At the optB88-vdW level, Sc3NiAu2 (P4/mmm, No. 123) shows a density of states within about 0.2 eV of the Fermi level of 0.809 states/eV per atom.
According to GGA-PBEsol, InGa3Sb4 (P-4m2, No. 115) has a volume of 30.0 Å³ per atom.
Experimentally, BaHCl (P4/nmm) has a volume of 23.32 Å³/atom (diffraction). At the optB88-vdW level, BaHCl (P4/nmm) shows a volume of 23.3 Å³ per atom.
According to GGA-PBEsol, Ag2ZnGeTe4 (I-42m) has a volume of 29.7 Å³ per atom.
At the GGA-PBEsol level, Mg2CdZn2Te5 (R3m, No. 160) (remark: without LO-TO splitting) shows a highest zone-center phonon frequency of 283 cm⁻¹.
At the AM05 level, NiCu3 (P4/mmm, No. 123) shows a volume of 10.9 Å³ per atom.
According to r2SCAN+D3(BJ), ZnAs2Te (R3m, No. 160) (remark: doubtful) has a mean electron effective mass of 0.22 electron masses.
At the r²SCAN level, MoN2 (P63/mmc) (+2.4% uniaxial strain along [11-20]) shows a lattice constant a of 2.917 Å, a lattice constant c of 7.700 Å, a density of 7.145 g/cm³, a mean distance to the nearest neighbour of 1.615 Å, a shortest distance from N to its first shell of neighbours of 1.382 Å and a longest distance from N to its first shell of neighbours of 1.382 Å.
At the PET-OMat-S (machine-learned potential) level, HgBeZn2S4 (R3m, No. 160) shows a formation energy of -0.63 eV per atom.
At the GGA-PBEsol level, SrAg2S2 (I4_1/amd, No. 141) (uniaxial strain ∥ [110]: -2%) shows an energy relative to the unstrained cell of 0.991 meV/atom and a uniaxial stress, positive in tension of -0.694 GPa.
At the SevenNet-l3i5 (machine-learned potential) level, MnCo2Pb3 (Cmmm, No. 65) shows a volume of 19.8 Å³ per atom.
At the HSE level, LiFeTi2O6 (R3) (remark: not the ground state) shows a lowest optical phonon at the zone centre (negative if imaginary) of 206.5 cm⁻¹.
According to r²SCAN, Cu3VSe3Te (R3m, No. 160) has a formation energy of -0.51 eV per atom.
According to SevenNet-l3i5 (machine-learned potential), ZnScAlSSe3 (P1, No. 1) has a bulk modulus of 29 GPa.
According to GGA-PBEsol, K2ScSbTe3S (Pm, No. 6) has a longitudinal speed of sound in a polycrystal of 3.612 km/s, a transverse speed of sound in a polycrystal of 2.078 km/s and an elastic Debye temperature of 218.9 K.
Experiment gives Cd3As2O8 (P21/c) a volume of 13.91 Å³/atom (diffraction). According to MACE-MPA-0 (machine-learned potential), Cd3As2O8 (P-1) has a volume of 15.4 Å³ per atom.
According to MACE-MPA-0 (machine-learned potential), BaCo2F6 (P-31m) has a lowest optical phonon at the zone centre (negative if imaginary) of 82.97 cm⁻¹.
At the GW (G0W0 from HSE06) level, BaSI (Immm) shows a theoretical band gap of 4.35 eV.
According to rMS-RPBEl, In3AlN3Sb (P3m1, No. 156) has a formation energy of 0.20 eV per atom.
At the HSE06+BSE level, hafnium germanate (I4_1/amd, No. 141) shows a refractive index at 589 nm with excitons of 2.014.
According to HSE, GaAl3PAs3 (Cm, No. 8) (constrained to the GaAl3PSb3 lattice) has a theoretical smallest direct gap of 1.131 eV.
According to HSE06+D3, phosphorus(V) fluoride (P6_3/mmc, No. 194) (external pressure of 1 GPa) has a change in volume of -7.442 %.
According to r²SCAN, NbMoN (P4/nmm) has a volume of 12.4 Å³ per atom.
According to GGA-PBEsol, Zr2MoRh (P4/mmm, No. 123) (constrained to the Zr2MoAg lattice) has a theoretical band gap of 0.00 eV.